DFT results

At the PBE+D3(BJ) level, HfTaSnS6 [P3m1] shows a formation enthalpy of -1.09 eV per atom. At the PBEsol+U level, TaNbO5 [P2/m] (remark: doubtful) shows an electron effective mass m* of 0.65 m₀. At the GFN1-xTB (tight binding) level, zincblende SiGe (+1.6% biaxial strain in the (110) plane) shows a mean atomic volume of 23.7 Å³/atom. At the PBE level, orthorhombic ZnGeO3 (zinc metagermanate) [No. 72] shows a calculated density of 4.298 g cm⁻³, a nearest-neighbor distance averaged over all atoms of 1.809 Å, a lattice constant a of 9.888 Å, a cell parameter along the b axis of 10.08 Å, a length of lattice vector c of 5.769 Å and an average Ge-site bond length (4 nearest neighbors) of 1.768 Å. According to optB88-vdW, orthorhombic AuCuSn2 [No. 44] (-1.5% uniaxial strain along [010], other dimensions held) has a DOS within ~0.2 eV of EF of 0.338 states/eV per atom, a strain energy of 2.030 meV/atom and a uniaxial tensile stress (negative in compression) of -2.113 GPa. At the MACE-MPA-0 (machine-learned potential) level, tetragonal CdZnTe2 [No. 122] shows a mean atomic volume of 33.1 Å³/atom. According to WC, tetragonal Fe6PtNi [No. 123] has a magnetic moment per atom of 2.08 μB/atom. According to HSE06@PBE, Zn4SnSiO8 [I-4] has a calculated VBM–CBM gap of 3.62 eV. According to GLLB-SC, tetragonal CdInGaSe4 [No. 82] (-4.5% biaxial strain in the (110) plane) has an electron effective mass m* of 0.14 m₀. According to optB88-vdW, cubic Pb2TiMoO6 [No. 225] has a calculated VBM–CBM gap of 0.00 eV. According to PET-OMAD-S (machine-learned potential), rutile GeO2 [P42/mnm] (-4.5% uniaxial strain along [001]) has a mean atomic volume of 9.3 Å³/atom. When unstrained GeO2 (P42/mnm) is measured, the volume is 9.26 Å³/atom (diffraction). According to PW91, TiCrSb2 [P-3m1] (remark: doubtful) has a formation enthalpy of -0.20 eV per atom. According to PET-OMat-S (machine-learned potential), Al4AsPSb2 [Fmm2] has a longitudinal sound velocity vl (polycrystalline) of 5.366 km/s, a vt (polycrystal) of 3.070 km/s and a Debye characteristic temperature from elastic data of 343.4 K. According to r2SCAN, monoclinic Se (elemental selenium) [No. 12] has a mean carrier speed at the Fermi energy of 5.885 10⁵ m/s. According to PW91, tetragonal NaBiTi2O6 (NBT) [No. 99] (remark: doubtful: it relaxed to a cell whose proportions differ from the given one's by over 8%) has an elastic stiffness constant C13 of 62.94 GPa, an elastic stiffness constant C33 of 44.13 GPa, an elastic stiffness constant C44 of 13.70 GPa and a Poisson's ratio νH in the Hill approximation of 0.327. At the SevenNet-0 (machine-learned potential) level, orthorhombic Hf3Pd2Si3 [No. 63] shows a lowest ω_opt(Γ) (< 0 if imaginary) of 49.92 cm^-1. According to PBE, monoclinic AlGa2BN4 [No. 6] has a lowest ω_opt(Γ) (< 0 if imaginary) of -125.7 cm^-1. At the PET-OMAD-S+D3(BJ) (machine-learned potential) level, monoclinic Hf2SnPtS8 [No. 10] (-0.8% uniaxial strain along [100]) shows a strain energy of 0.530 meV/atom and a uniaxial tensile stress (negative in compression) of -1.061 GPa. At the PBEsol level, monoclinic TiPt2NiSi4 [No. 6] (+2% biaxial strain in the (010) plane) shows a DOS within ~0.2 eV of EF of 0.618 states/eV per atom, a strain energy of 6.051 meV/atom and a mean in-plane stress σ∥ (positive = tensile) of 3.165 GPa. According to PBE, alpha-titanium aluminium carbide 312 (+1% uniaxial strain along [11-20]) has a mean atomic volume of 12.8 Å³/atom. At the PBE level, CoCuAl2 [Fm-3m] shows a bulk modulus B of 148 GPa. At the LDA level, YGaAl2O6 [R32] shows a mean atomic volume of 9.4 Å³/atom. According to PBEsol, KAgCl2 [P-3m1] (on the lattice of RbAgCl2) has a hole effective mass (harmonic mean over directions) of 1.498 m₀. At the PET-OMat-S (machine-learned potential) level, cubic perovskite monostrontium ruthenate (at 12 GPa) (remark: not the ground state) shows a mean atomic volume of 11.7 Å³/atom. In the lab, SrRuO3 (Pnma) at ambient pressure shows a volume of 12.08 Å³/atom (diffraction). According to GFN1-xTB (tight binding), h-boron nitride (-3% biaxial strain in the (0001) plane) has a calculated minimum vertical band gap of 3.624 eV. As measured, BN (hexagonal (layered), P63/mmc) has a smallest direct gap of 6.42 eV (film, 300 K, photocurrent excitation spectroscopy). According to rigid-ion Morse (force field), Cu2O [Pn-3m] (+1.6% biaxial strain in the (110) plane) has a mean atomic volume of 13.1 Å³/atom. Measurements on unstrained Cu2O (Pn-3m) find a volume of 12.97 Å³/atom (diffraction). At the PBEsol level, a 2D form of CdGeCl6 shows an electron affinity χ of 5.00 eV. According to PBE, Na3TaNb2O9 [Cm] has a calculated minimum vertical band gap of 2.522 eV. According to PBE, rhombohedral LuGa2AlO6 [No. 146] has a calculated VBM–CBM gap of 3.43 eV. According to PBE, Li2TaNbO6 [C2] (-0.5% uniaxial strain along [001]) has an electron effective mass m* of 1.72 m₀. According to PBE, Cu (copper) has an elastic stiffness constant C44 of 79.13 GPa, a Poisson's ratio νH in the Hill approximation of 0.338, a longitudinal sound velocity vl (polycrystalline) of 4.855 km/s, a vt (polycrystal) of 2.405 km/s and a Debye characteristic temperature from elastic data of 351.1 K. As measured, it has a C44 of 75 GPa (single crystal, 300 K), a Poisson's ratio of 0.35 (annealed), a longitudinal speed of sound of 5 km/s (298 K), a transverse speed of sound of 2325 m/s (293 K) and a Debye temperature of 315 K (fcc). At the PBEsol level, monoclinic In2GeSiO7 [No. 8] (+6.75% shear strain between [001] and [010]) shows an electron effective mass m* of 0.30 m₀.